First-principles data

ordered Ga0.75Al0.25N [Pm, No. 6], uniaxial [010] strain of +1.2%; HSE06@PBE; calculated band-gap energy: 3.68 eV [measured: Ga0.75Al0.25N (alloy, amorphous): optical gap 4.1 eV (film, from transmission cutoff near 300 nm, UV-visible transmission)]
SbScTe3, 2D form; PBE; hole effective mass m_h* harmonically averaged over directions: 0.317 m0
Cu2InO4Sc [C2/m, No. 12], (001) in-plane biaxial strain of -1.5%; PBEsol; cell parameter a: 11.38 angstrom; unit-cell parameter b: 3.204 angstrom; cell length c: 5.731 angstrom; D_calc: 5.623 g/cc; average nearest-neighbor distance: 1.884 angstrom; smallest first-neighbour distance of oxygen: 1.800 angstrom
Hg3SeTe2 [P3m1, No. 156]; PBEsol+D3; atomic volume: 31.9 Å³/atom
ClPSi [P1, No. 1], uniaxial [001] strain of -1.6%; PBEsol+D3(BJ); calculated band-gap energy: 0.76 eV
h-BN [P63/mmc, No. 194], (0001) in-plane biaxial strain of -2%; r²SCAN; calculated band-gap energy: 4.27 eV [measured: unstrained BN (h-BN, P63/mmc): band gap 5.9 eV (approximate)]
TiAlC2 [P4/mmm]; PBE; elastic modulus C13: 128.9 GPa; elastic modulus C33: 356.0 GPa; elastic modulus C44: 87.06 GPa; ν_VRH: 0.281; longitudinal acoustic velocity (polycrystalline average): 9.400 km/s; polycrystalline shear wave velocity: 5.185 km/s
CrHfN2 [P-6, No. 174]; SevenNet-l3i5 (machine-learned potential) (remark: without LO-TO splitting); highest phonon wavenumber at q = 0 (without LO–TO splitting): 605 cm-1
Ba2O9SrTi3 [Cmmm, No. 65], pressurized to 16 GPa; r²SCAN; electron effective mass: 0.58 m0
wurtzite GaSb; MACE-MPA-0 (machine-learned potential); elastic modulus C44: 23.15 GPa; ν_VRH: 0.273; empirically predicted hardness H_V: 4.003 GPa; longitudinal acoustic velocity (polycrystalline average): 3.986 km/s; polycrystalline shear wave velocity: 2.226 km/s; elastic Debye temperature θ_D: 238.2 K [measured: GaSb (F-43m): Knoop hardness 450 kgf/mm² (25 g load, orientation-dependent), longitudinal speed of sound 4.3 km/s, transverse speed of sound 2.52 km/s, Debye temperature 266 K; GaSb (sphalerite, F-43m): Poisson's ratio 0.3]
FeS2Se2Zr2 [Cm, No. 8]; LDA (remark: doubtful: it includes the strain energy of another functional's geometry); formation energy from the elements: -1.31 eV atom⁻¹
SnSiO4 [P21]; rigid-ion Morse (force field) (remark: doubtful: it relaxed to a cell whose proportions differ from the given one's by over 8%; without LO-TO splitting); highest phonon wavenumber at q = 0 (without LO–TO splitting): 1018 cm-1
ordered CdSnS0.5Se1.5 [R3m, No. 160], (10-10) in-plane biaxial strain of +1%; LDA; atomic volume: 23.3 Å³/atom
beta-Cl2Mg; HSE06@PBE; calculated E_g^dir: 6.921 eV [measured: Cl2Mg (R-3m): band gap 9.2 eV]
CdCu [Fd-3m, No. 227]; r²SCAN; atomic volume: 16.0 Å³/atom
Co3Mn [Pm-3m, No. 221]; SevenNet-0 (machine-learned potential); incompressibility: 113 GPa
AlLa2LuO6 [P3m1, No. 156]; SevenNet-0 (machine-learned potential); atomic volume: 14.1 Å³/atom
Cl2S4Sc2V [I4/mmm, No. 139]; PBE; atomic volume: 28.6 Å³/atom
Fe2MgScY4 [R-3m, No. 166]; MS2; DOS within ~0.2 eV of E_F: 1.071 states/eV per atom; spin polarization near E_F: -29.38 %; largest on-site spin moment: 2.676 Bohr magnetons
L12 YPt3 [Pm-3m]; rSCAN; calculated band-gap energy: 0.00 eV
L10 PtZn, (001) in-plane biaxial strain of -1.2%; MACE-MPA-0 (machine-learned potential); atomic volume: 14.4 Å³/atom [measured: unstrained PtZn (P4/mmm): volume 14.40 Å³/atom (diffraction)]
ordered Ge1.5Si1.5N4 [C2, No. 5], (001) in-plane biaxial strain of +0.8%; PBEsol; cell parameter a: 9.444 angstrom; unit-cell parameter b: 6.694 angstrom; cell length c: 6.590 angstrom; D_calc: 4.656 g/cc; average nearest-neighbor distance: 1.769 angstrom; smallest first-neighbour distance of nitrogen: 1.734 angstrom
ordered Mg0.5Cd0.25Zn0.25O [Cm, No. 8]; rVV10 (remark: doubtful: it includes the strain energy of another functional's geometry); formation energy from the elements: -2.10 eV atom⁻¹
MgN2Si [P-6m2, No. 187]; PBE+D3(BJ); D_calc: 2.589 g/cc; average nearest-neighbor distance: 1.859 angstrom; cell parameter a: 3.219 angstrom; cell length c: 5.747 angstrom; mean bond length between the Mg site and its 3 nearest neighbours: 1.859 angstrom [measured: MgN2Si (Pna21): density 3140 kg/m³, or 3.14 g/cm³ (ceramic, 300 K)]